Calculations on trigonal Ga3P2As in No. 156 (under 2 GPa) with PBEsol yield a lowest optical phonon at the zone centre (negative if imaginary) of 58.76 cm⁻¹, a mean electronic relative permittivity of 11.34 and a long-wavelength refractive index (mean over directions) of 3.368.
With PBEsol, we obtain for 4H-SiC in No. 186 (-2.4% strain applied along the [0001] axis) a lowest optical phonon at the zone centre (negative if imaginary) of 188.4 cm⁻¹ and a mean electronic relative permittivity of 7.165. In the lab, unstrained SiC (4-layer polytype, P63mc) shows an electronic permittivity of 6.78 (along c, fit to measured refractive indices).
With EAM (force field), we obtain for orthorhombic Fe2CoPt in No. 47 a lowest optical phonon at the zone centre (negative if imaginary) of 86.35 cm⁻¹.
Calculations on tetragonal InGaPAs in No. 115 ((001) in-plane biaxial strain of +1.5%, no out-of-plane cell relaxation) with PBEsol yield a lowest optical phonon at the zone centre (negative if imaginary) of 51.00 cm⁻¹.
With MACE-MPA-0 (machine-learned potential), we obtain for orthorhombic Fe2CoPd in No. 47 a lowest optical phonon at the zone centre (negative if imaginary) of 131.6 cm⁻¹.
With PET-OMat-S (machine-learned potential), we obtain for a sheet of TaO2 a lowest optical phonon at the zone centre (negative if imaginary) of 310.4 cm⁻¹.
Calculations on tetragonal LuScAl2O6 in No. 123 with MACE-MPA-0 (machine-learned potential) yield a lowest optical phonon at the zone centre (negative if imaginary) of -239.4 cm⁻¹.
Calculations on rhombohedral Sb3As in No. 166 (-1.5% (0001) biaxial strain) with PET-OMAD-S (machine-learned potential) yield a lowest optical phonon at the zone centre (negative if imaginary) of 43.52 cm⁻¹.